orthorhombic Mo2RhPt (No. 47) / PET-OMat-S (machine-learned potential) / enthalpy of formation -0.25 eV atom⁻¹
trigonal Ti4S5Te3 (No. 156), -1.2% [11-20] uniaxial strain / rVV10 / minimum optical phonon frequency ω_min at the Γ point (imaginary modes negative) 14.38 cm⁻¹
rhombohedral AlBN2 (No. 160), under +1.5% shear between [1-100] and [0001] / evGW0@r2SCAN / calculated VBM–CBM gap 4.33 eV
cubic BaCa3Se4 (No. 221) / DFT-PBEsol / birefringence (n_e − n_o) 0.000
Li2TlRhO4 (P2/m) / DFT-r2SCAN (remark: without LO-TO splitting) / highest phonon wavenumber at q = 0 (without LO–TO splitting) 486 cm⁻¹
rhombohedral Ga5PAs4 (No. 160) / PET-OMAD-S+D3(BJ) (machine-learned potential) / K_0 73 GPa
tetragonal TiIr2Cu (No. 123) / DFT-r2SCAN / density of states within about 0.2 eV of the Fermi energy 0.832 states/eV per atom / ⟨v_F⟩ 2.971 10⁵ m/s / Drude plasma energy ħω_p averaged over directions 4.494 eV / basal-plane Drude plasma energy ħω_p 4.950 eV / unscreened plasma frequency along c 3.402 eV / ρ × λ (directional average) 9.400 10⁻¹⁶ Ω m²
monoclinic Sr2Bi2S5 (No. 12) / AM05 / electron effective mass m* 0.34 m₀
monoclinic MoSSe (No. 11), fixed ZrSSe cell / r2SCAN+rVV10 / average nearest-neighbor distance 2.479 angstrom / average of the 6 shortest interatomic distances from the Mo site 2.598 angstrom
trigonal SrBaPCl (No. 156) / DFT-r2SCAN / enthalpy of formation -1.87 eV atom⁻¹
α-B / rMS-RPBEl / atomic volume 7.3 A^3/atom [experiment: volume 7.32 Å³/atom (diffraction)]
tetragonal ZrNi2P2 (No. 139), -1% equibiaxial strain in (100) / DFT (LDA) / density of states within about 0.2 eV of the Fermi energy 0.358 states/eV per atom